{"compound": "Sb3AsSe3", "space_group": "R-3m", "method": "SCAN+rVV10", "remark": "doubtful: it includes the strain energy of another functional's geometry", "formation energy from the elements [eV atom⁻¹]": -0.16}
{"compound": "CuAu-ordered CuInS₂", "method": "PBEsol", "formation energy from the elements [eV atom⁻¹]": -0.51, "experimental value": "CuInS2 (I-42d): formation enthalpy -222 kJ/mol (give or take 0.034, from 902 to 1,110 K, by Knudsen-cell mass spectrometry)"}
{"compound": "Br1 H3 Sn1", "space_group": "No. 31", "method": "rev-vdW-DF2", "formation energy from the elements [eV atom⁻¹]": -0.05}
{"compound": "Cu3 Fe2 Ge1", "space_group": "No. 194", "method": "rev-vdW-DF2", "remark": "doubtful: it includes the strain energy of another functional's geometry", "formation energy from the elements [eV atom⁻¹]": 0.18}
{"compound": "Hf2 Rh1 V3", "space_group": "No. 166", "method": "PBEsol", "formation energy from the elements [eV atom⁻¹]": -0.35}
{"compound": "As1 B5 P2 Sb2", "space_group": "No. 160", "method": "HSE06", "remark": "doubtful: it includes the strain energy of another functional's geometry", "formation energy from the elements [eV atom⁻¹]": 0.05}
{"compound": "Co2 Ge1 Ni2 Si1", "space_group": "No. 99", "method": "RPA@PBEsol", "remark": "doubtful: it includes the strain energy of another functional's geometry", "formation energy from the elements [eV atom⁻¹]": -0.17}
{"compound": "Al4 As5 B2 P1", "space_group": "No. 156", "method": "r²SCAN+D3(BJ)", "remark": "doubtful: it includes the strain energy of another functional's geometry", "formation energy from the elements [eV atom⁻¹]": -0.26}
{"compound": "NaLiInGaS4", "space_group": "P1", "method": "MACE-MPA-0 (machine-learned potential)", "formation energy from the elements [eV atom⁻¹]": -0.87}
{"compound": "As6 In7 N1", "space_group": "No. 160", "method": "r2SCAN", "formation energy from the elements [eV atom⁻¹]": -0.24}
{"compound": "Co1 Ir2 Mn13", "space_group": "No. 123", "method": "MACE-MPA-0 (machine-learned potential)", "formation energy from the elements [eV atom⁻¹]": -0.11}
{"compound": "La3RhSe2", "space_group": "I4/mmm", "method": "HSE06", "formation energy from the elements [eV atom⁻¹]": -1.73}
{"compound": "Bi1 K1 O6 Zr2", "space_group": "No. 146", "method": "r2SCAN", "formation energy from the elements [eV atom⁻¹]": -2.88}
{"compound": "In2 Pd3 Sn3", "space_group": "No. 166", "method": "PBEsol", "formation energy from the elements [eV atom⁻¹]": -0.19}
{"compound": "Co1 Ni4 Pt1", "space_group": "No. 47", "method": "r2SCAN", "formation energy from the elements [eV atom⁻¹]": -0.04}
{"compound": "Co1 Fe1 Ni4 Pt4", "space_group": "No. 99", "method": "rMS-RPBEl", "remark": "doubtful: it includes the strain energy of another functional's geometry", "formation energy from the elements [eV atom⁻¹]": -0.13}
{"compound": "Mo1 S2 Te2 Zr1", "space_group": "No. 187", "method": "r²SCAN+rVV10", "formation energy from the elements [eV atom⁻¹]": -0.76}
{"compound": "Cu1 Ge2 Se1 Te2", "space_group": "No. 44", "method": "PBEsol", "remark": "doubtful: it relaxed to a cell whose proportions differ from the given one's by over 8%", "formation energy from the elements [eV atom⁻¹]": -0.07}
{"compound": "In2Au2Sn", "space_group": "P3m1", "method": "PBEsol", "formation energy from the elements [eV atom⁻¹]": -0.06}
{"compound": "Cd2 Hg1 O3", "space_group": "No. 44", "method": "MS2", "remark": "doubtful: it includes the strain energy of another functional's geometry", "formation energy from the elements [eV atom⁻¹]": -0.69}
{"compound": "As4 Ba3 Cu2 Mg2", "space_group": "No. 164", "method": "PBEsol", "formation energy from the elements [eV atom⁻¹]": -0.85}
{"compound": "Ge1 Ta1 W1", "space_group": "No. 189", "method": "HSE06", "formation energy from the elements [eV atom⁻¹]": -0.21}
{"compound": "Ag8Al3Ga3", "space_group": "Pm", "system": "Pm order with 58% unlike pairs", "method": "r2SCAN", "formation energy from the elements [eV atom⁻¹]": 0.01}
{"compound": "Ga1 Ni5 P1", "space_group": "No. 123", "method": "optB88-vdW", "formation energy from the elements [eV atom⁻¹]": -0.42}